Zn2GeSiN4 in Pc
functional: r2SCAN+rVV10
cell volume per atom: 10.7 Å^3/atom

NbSBr in R3m, No. 160
functional: HSE06
calculated direct band gap: 1.48 eV

Nb2BiSe4 in R-3m, No. 166
functional: r2SCAN
formation energy: -0.85 eV per atom

MgLiF3 in R-3, No. 148
functional: PBEsol
electronic part of the relative permittivity (ε_el): 2.02
lowest zone-centre optical mode frequency: 150 cm-1
highest Γ-point phonon frequency including LO–TO splitting: 628 cm-1
inverse effective dielectric constant (1/ε_∞ − 1/ε_0): 0.364

Au2V3LiH4 in P4/mmm, No. 123, treated as non-magnetic
functional: r2SCAN
cell volume per atom: 9.7 Å^3/atom

Al4InK3Te8 in Cc, No. 9
functional: r2SCAN
ρ_calc: 3.96 g cm⁻³
atomisation energy per atom: 3.18 eV per atom

PtThGe in F-43m, No. 216
functional: HSE06
calculated direct band gap: 0.87 eV

LiBH4 (lithium tetrahydroborate) in F-43m, No. 216
functional: r2SCAN
ρ_calc: 0.77 g cm⁻³
energy relative to competing phases: 67 meV atom⁻¹
atomisation energy per atom: 3.16 eV per atom
lab value: LiBH4 (phase not stated): density 0.66 g/cm³ (298 K, orthorhombic)

Sr2Li5Sb4 in Immm, No. 71
functional: r2SCAN+rVV10
cell volume per atom: 24.1 Å^3/atom

Mo3Y2Si4 in P2_1/c, No. 14
functional: r2SCAN
solar-weighted absorptance of a planar surface: 48 %
−ε_1/ε_2 at 250 nm: 0.00
power reflection coefficient at 250 nm: 41 %
visible light transmission (VLT) at 10 nm film thickness: 24 %
polarised reflectance contrast ΔR at 250 nm: 3 points
intermediate principal plasma energy normalized to the largest: 0.96

NaSbS2 (sodium antimony disulfide) in Cc, No. 9
functional: r2SCAN
CBM effective mass: 0.39 m_0

β-silver bismuth selenide
functional: HSE06
calculated band-gap energy: 0.74 eV
lab value: AgBiSe2 (P-3m1): band gap 0.6 eV (at an unstated temperature)